Simulation summary

| formula | symmetry | case | lab value | functional | remark | computed Eg [eV] |
|---|---|---|---|---|---|---|
| Cd1 Cl8 Pb1 Sn2 | - | sheet | - | PBE | - | 2.78 |
| As2 Pb1 Se2 Te2 | #166 | sheet, 2-layer slab | - | HSEsol | - | 0.72 |
| ordered SnSe0.5S1.5 | #164 | sheet, 2-layer slab | - | PBE+D3(BJ) | - | 1.17 |
| β-Ga2O3 | #12 | (100)-oriented surface, slab thickness = 18.2 Å | bulk Ga2O3 (β, C2/m): optical gap = 4.7 eV (single crystal, (100) face, UV transmission) | HSE06@PBE | - | 3.66 |
| O4 Si1 Ti1 | #150 | - | - | HSE06 | - | 5.33 |
| ordered Mg0.75Cd0.25O | #221 | - | - | PBE | - | 1.15 |
| Na3Li3Cl4Br2 | C2/m | - | - | r²SCAN+D3(BJ) | - | 5.82 |
| ordered InTe0.5Se0.5 | #8 | sheet, number of layers: 1 | - | LDA | - | 1.29 |
| alpha-Al2O3 | R-3c | (0001) surface, 6.6 Å film | bulk Al2O3 (R-3c): band gap = 9.57 eV (at an unstated temperature, by vacuum ultraviolet spectroscopy) | r²SCAN+D4 | - | 5.74 |
| ordered Cd0.5Zn0.5Se | #156 | - | Cd0.5Zn0.5Se (alloy, F-43m): band gap = 2.1 eV (experimental value quoted from Adachi's 2009 compilation) | PBEsol | - | 0.66 |
| 2H-GaSb | - | (10-10)-oriented surface, slab thickness = 3.7 Å | GaSb (P63mc): band gap = 0.84 eV (nanostructure, monochromated valence EELS onset) | PBEsol | - | 1.21 |
| Bi1 Sb1 Te3 | #160 | - | - | LDA | doubtful: the gap is so narrow that the bands may be crossed or inverted | 0.04 |
| S1 Se1 Zr1 | #156 | - | S1 Se1 Zr1 (alloy, P-3m1): band gap = 1.32 eV (optical absorption) | HSE06@PBE | - | 1.27 |
| HfZrC2 | P4/mmm | (110) surface, 7.0 Å film | - | r²SCAN | - | 0.00 |
| Mg1 O3 Sn1 | - | (0001) film, slab thickness of about 10 Å | - | HSEsol | - | 4.49 |
| Au1 Cd1 | #187 | (11-20)-oriented surface, slab thickness = 10.6 Å | - | PBE | - | 0.00 |
| Ti | - | (001) film, ≈12 Å thick, Ti → Fe substitution at the outermost Ti sites | - | PBE | - | 0.00 |
| rhombohedral As | - | (11-20)-oriented surface, slab thickness = 5.7 Å | bulk As (amorphous): band gap = 1.18 eV (300 K) | vdW-DF2 | doubtful: the gap is so narrow that the bands may be crossed or inverted | 0.11 |
| antifluorite Li2Se | - | (110)-oriented surface, slab thickness = 17.0 Å | - | r²SCAN | - | 3.62 |
| Cu4Al3 | R-3m | - | Cu4Al3 (monoclinic): band gap = 0 eV (metallic, no gap) | PBE | - | 0.00 |
| Ga4AlP5 | I-4 | (100) surface, 17.4 Å film | - | PBEsol | - | 1.14 |
| CsCl-type MgSc | - | (110)-oriented surface, slab thickness = 10.1 Å | - | r²SCAN+rVV10 | - | 0.00 |
| Cd2 I1 P1 | #160 | (11-20)-oriented surface, slab thickness = 4.3 Å | - | PBEsol | - | 2.24 |
| Al5 As8 Ga1 In2 | #44 | - | - | PBEsol | - | 0.70 |
| ferroelectric LiNbO3 | - | (11-20)-oriented surface, slab thickness = 10.3 Å | bulk LiNbO3 (R3c): optical gap = 3.8 eV (optical absorption) | HSE06@PBE | - | 5.06 |
| GaS | P-6m2 | sheet, 4 layers | GaS (hexagonal layered, P63/mmc): optical gap = 3.02 eV (few layers, film, 2 layers, UV-visible absorption spectroscopy) | GLLB-SC | - | 2.98 |
| C3 Ge1 Si4 | #8 | (010)-oriented surface, slab thickness = 8.1 Å | - | r²SCAN | - | 0.69 |
| 1T-SnSe2 | P-3m1 | sheet, 3 layers | bulk SnSe2 (P-3m1): band gap = 1.02 eV | PBE+D3(BJ) | - | 0.64 |
| Cd2 Mg1 Se1 Te2 | #156 | (11-20)-oriented surface, slab thickness = 9.1 Å | - | HSE06@PBE | - | 2.24 |
| ordered In0.5Ga0.5Te | #166 | - | - | PBEsol | - | 0.00 |
| Janus SnSSe | - | sheet, 3-layer slab | SnSSe (alloy, P-3m1): band gap = 1.59 eV (nanostructure, diffuse reflectance) | SCAN | - | 0.85 |
| Nb1 P1 | #187 | (11-20)-oriented surface, slab thickness = 6.7 Å | bulk Nb1 P1 (I41md): band gap = 0 eV (a metal, no gap) | PBEsol | - | 0.00 |